Calculated properties

PBEsol ΔSCF on r2SCAN+rVV10 geometries predicts that a C atom (bonded to O and 2 C, and to W of the surface) of intact adsorbed acetylacetone (enol) on pristine W(110) (coverage 0.88 × 10¹⁴ cm⁻²) (remark: not checked against measurements) has a core-level C 1s binding-energy shift (relative to C bonded to O and 2 C in gaseous Hacac, 1.25, 1.43 and 1.50 Å from its heavy neighbours, after adding the adsorbate-free surface's work function) of -1.81 eV.

r2SCAN+rVV10//rev-vdW-DF2 gives the reaction Ru(EtCp)2(g) + 28 O3(g) → Ru(s) + 14 CO2(g) + 9 H2(g) + 28 O2(g) (remark: this method missed its lab check, putting depositions too far uphill) an electronic reaction energy of -103.39 eV, a reaction free energy with each gas at 1 bar (200 °C) of -118.82 eV, a reaction free energy with each gas at 1 bar (300 °C) of -121.81 eV and a reaction free energy with each gas at 1 bar (400 °C) of -124.76 eV.

r2SCAN+rVV10//rev-vdW-DF2 gives HBr on Mo(111) (remark: the same calculation in rev-vdW-DF2 missed its lab check) an adsorption energy (negative if bound) of -0.51 eV.

HSE06 on r2SCAN geometries predicts that an O atom (bonded to 1 In, 1 Ga and 1 Zn; 3.07 Å from the defect) at an O vacancy (charge 0; the missing O was bonded to 1 Ga and 3 Zn; nearest metals Ga at 1.5 Å, Zn at 1.5 Å, Zn at 2.6 Å, Zn at 2.7 Å and Ga at 3.6 Å) in InGaZnO4 (amorphous) (remark: such values missed their lab check; a learned potential made the glass) has a quadrupole coupling C_Q of ¹⁷O of 5.45 MHz.

r2SCAN-D4//ωB97X-D3(BJ) predicts that the gas-phase dissociative electron attachment e⁻ + CF3OCF=CF2 → CF3O⁻ + C2F3 (parent molecule: perfluoro(methyl vinyl ether)) (remark: not checked against measurements) has a thermochemical threshold energy at 0 K of 0.11 eV.

PBEsol ΔSCF on r2SCAN geometries gives an N atom (bonded to 1 Si at 1.74 Å and 3 Ti at 2.03 to 2.11 Å; bonded to the added Si; in the electrode's outer plane) at Si on Ti's site (0.9 Å outside the electrode's outer plane) in a stack of amorphous HfO2 sandwiched between TiN(001) electrodes with 5.2 additional O atoms/nm² (remark: atoms' shifts narrowly missed their lab check; one small model of the interface; the stack has a lower, rebuilt form; includes a wider rearrangement of the stack; atoms move off their sites) a core-level N 1s binding-energy shift (relative to the same atom without the defect) of -0.20 eV, an initial-state part of the N 1s shift (relative to the same atom without the defect) of -0.53 eV and a final-state (screening) part of the N 1s shift (relative to the same atom without the defect) of 0.33 eV.

RPBE on rescaled r2SCAN geometries predicts that cleavage on the (100) plane of AuAl2 (Fm-3m) (fluorite-type structure, cut between atomic planes 1.50 Å apart, with Al outermost on one side and Au on the other) (remark: not checked against measurements) has a relaxed work of separation (both faces together, in the 1×1 cell) of 2.57 J/m², a rigid work of separation (both faces together, unrelaxed) of 2.63 J/m² and a peak traction (in rigid separation, estimated at r2SCAN's peak opening) of 16.8 GPa.

LAK on r2SCAN geometries gives a Zn atom (bonded to 4 O at 1.90 to 2.04 Å) in amorphous ternary oxide containing gallium and zinc in a mole ratio of 1 to 5 (sample 1, generated by quenching, no defect introduced) (remark: such values missed their lab check; a learned potential made the glass) a quadrupole coupling C_Q of ⁶⁷Zn of -19.2 MHz.

transition-state theory on rev-vdW-DF2//r2SCAN+rVV10 (no better than guessing on published processes) gives the initial uptake of HfCl4 after the inhibitor acetylacetone (enol) (100 Pa; a layer with a one-molecule gap in each cell wherever it stays) on bare Cu(111) versus β-Si3N4(0001) with 6.0 OH and 6.0 NH per nm² (precursor at 10 Pa) (remark: this method missed its lab check on sticking probabilities; first steps on ideal surfaces, not a film's selectivity; the limits are for a further step that takes 1 s or no time; the slab has a lower form; this approach missed its lab check on selectivity; uptake on Cu(111) may be too high; uptake on hydroxylated Si3N4 may be too low) a lower limit of log10 of the uptake rate on Cu(111) over that on hydroxylated Si3N4 (150 °C) of -8.8, a lower limit of log10 of the uptake rate on Cu(111) over that on hydroxylated Si3N4 (250 °C) of -1.8, a lower limit of log10 of the uptake rate on Cu(111) over that on hydroxylated Si3N4 (350 °C) of -3.3, a upper limit of log10 of the uptake rate on Cu(111) over that on hydroxylated Si3N4 (150 °C) of 9.2, a upper limit of log10 of the uptake rate on Cu(111) over that on hydroxylated Si3N4 (250 °C) of 8.4 and a upper limit of log10 of the uptake rate on Cu(111) over that on hydroxylated Si3N4 (350 °C) of 7.7.

r2SCAN with semicore states predicts that a Zn atom (bonded to 4 O at 1.95 to 2.07 Å) in amorphous In-Ga-Zn oxide (In:Ga:Zn = 1:1:4) (defect-free, quenched sample 3) (remark: such values missed their lab check; a learned potential made the glass) has a quadrupole coupling C_Q of ⁶⁷Zn of 48.7 MHz.

DFT (r2SCAN) predicts that C40 HfSn2 has a lattice constant a of 5.505 Å and a lattice constant c of 7.639 Å. When it is measured, a = 5.47, c = 7.599 Å (powder X-ray diffraction).

a collision-limit estimate on PBE0-D3(BJ) predicts that the gas-phase reaction [ZnMe(OAc)]2 → 2 ZnMe(OAc) (remark: not checked against measurements) has a log10 of an upper bound on the high-pressure rate constant in s⁻¹ (200 °C) of 9.1, a log10 of an upper bound on the high-pressure rate constant in s⁻¹ (300 °C) of 10.8 and a log10 of an upper bound on the high-pressure rate constant in s⁻¹ (400 °C) of 12.0.

DFT (PBEsol) gives zirconium-doped zinc blende Al0.75Sc0.25N, 6.25% of cation sites, with vacancy compensation on 2.08% of cation sites (unstressed, disorder represented by a single Al32Sc12Zr3N48 quasirandom cell) (remark: not checked against measurements) a lattice constant a of 4.538 Å.

DFT (r2SCAN) gives an O atom (bonded to 4 Zn; 2.75 Å from the defect) at interstitial H (charge -1; as H on metal; nearest metals Zn at 1.7 Å, Zn at 1.8 Å, Zn at 2.7 Å, Zn at 3.1 Å and Zn at 3.2 Å) in a-In–Ga–Zn–O with cation ratio In:Ga:Zn = 5:1:6 (remark: such values missed their lab check; a learned potential made the glass; usually not the lowest form at this charge) a quadrupole coupling C_Q of ¹⁷O of 1.26 MHz and a field-gradient asymmetry η of 0.31.

r2SCAN molecular dynamics gives a knocked-on carbon atom in cubic C (Fd-3m, No. 227) (PKA coordinated by 4 C, 184-atom supercell, 0 K, recoil direction [-1 -0.52 -0.09], 43° from the direction to a bonded neighbor, impact parameter 0.8 Å with the C atom 2.4 Å ahead, single trajectory, PKA energy 39.1 eV) a distance of the struck atom from its site (at 24.57 fs) of 2.37 Å, a distance of the struck atom from its site (at 36.2 fs) of 2.62 Å, a distance of the struck atom from its site (at 54.22 fs) of 2.30 Å, a distance of the struck atom from its site (at 81.01 fs) of 1.99 Å, a distance of the struck atom from its site (at 122.18 fs) of 1.92 Å and a distance of the struck atom from its site (at 180.42 fs) of 2.07 Å.

hybrid DFT (HSE06) predicts that interstitial Au in zinc-blende GaAs (F-43m) (remark: a lower state may be missing; spin-orbit coupling matters here, and is left out; less sure for a partly filled d or f shell; this method missed its lab check) has a transition level above valence band (+1/-1) of 1.23 eV and a transition level below conduction band (+1/-1) of 0.12 eV.

r2SCAN+rVV10 gives an unsupported (101) nanosheet comprising 8 cationic layers of orthorhombic Pca21-HfO2 ([001] polar axis, 1×2 in-plane cell, 1 F⁻ per 73 Å² cell added to the positive side, each paired with one F replacing O on the negative side) (remark: not checked against measurements) a mean bond length of F bound to 1 cation (at the polarization's negative face) of 1.91 Å, a mean Bader charge of F bound to 1 cation (at the polarization's negative face) of -0.70 e, a mean bond length of O bound to 2 cations (at the polarization's negative face) of 2.00 Å, a mean Bader charge of O bound to 2 cations (at the polarization's negative face) of -1.25 e, a mean bond length of O bound to 3 cations (at the polarization's negative face) of 2.11 Å and a mean Bader charge of O bound to 3 cations (at the polarization's negative face) of -1.31 e.

PBEsol on rescaled r2SCAN geometries gives a free-standing 1.56 nm diameter [111] nanowire of IrAl (Pm-3m) (74 atoms per repeat, as Al37Ir37) a density of states at the Fermi level of 0.410 states/(eV atom).

hybrid DFT (HSE06) gives (Mg, Zr)-codoped w-GaN with Mg on 25% and Zr on 25% of cation sites (unstressed, disorder represented by a single Ga24Mg12Zr12N48 quasirandom cell) (remark: not checked against measurements) a lattice constant a of 3.357 Å and a lattice constant c of 5.185 Å.

ωB97M-V//ωB97X-D3(BJ) predicts that gaseous HfH (name: hafnium monohydride) has a change in the anion's energy on relaxing from the neutral's geometry of -0.03 eV.

ωB97M-V//ωB97X-D3(BJ) gives the gas-phase fragmentation of B(OH2) into atomic boron and H2O (remark: not checked against measurements; the neutral has a lower form) a bond dissociation energy at 0 K of 0.23 eV.

DFT (PBEsol) predicts that the band of the Si-N stretch of NH2 bonded to Si (mixed with the motion of the slab's own bonds; 2 modes per cell) at the reacting site after the step N-H* + MoCl5 → N-MoCl4* + HCl on β-Si3N4(0001) functionalized with NH2 at 6.0/nm² and NH at 6.0/nm² (supercell cross-section 1.5 nm²) (remark: not checked against measurements; the product may have lower forms) has an infrared intensity (per cell, field normal to the surface) of 9.9 km/mol.

PBE0-D3(BJ)//ωB97X-D3(BJ) predicts that the gas-phase diatomic PdI dissociating to Pd + I (remark: not checked against measurements; includes a large, rough spin-orbit shift) has a bond dissociation energy at 0 K of 2.20 eV.

r2SCAN+rVV10 with HSE06 band edges predicts that a Ga atom occupying a Hf lattice site in 1T-HfS2 (remark: a further charge may be stable; this method missed its lab check) has a highest stable charge of 1 e and a lowest stable charge of -1 e.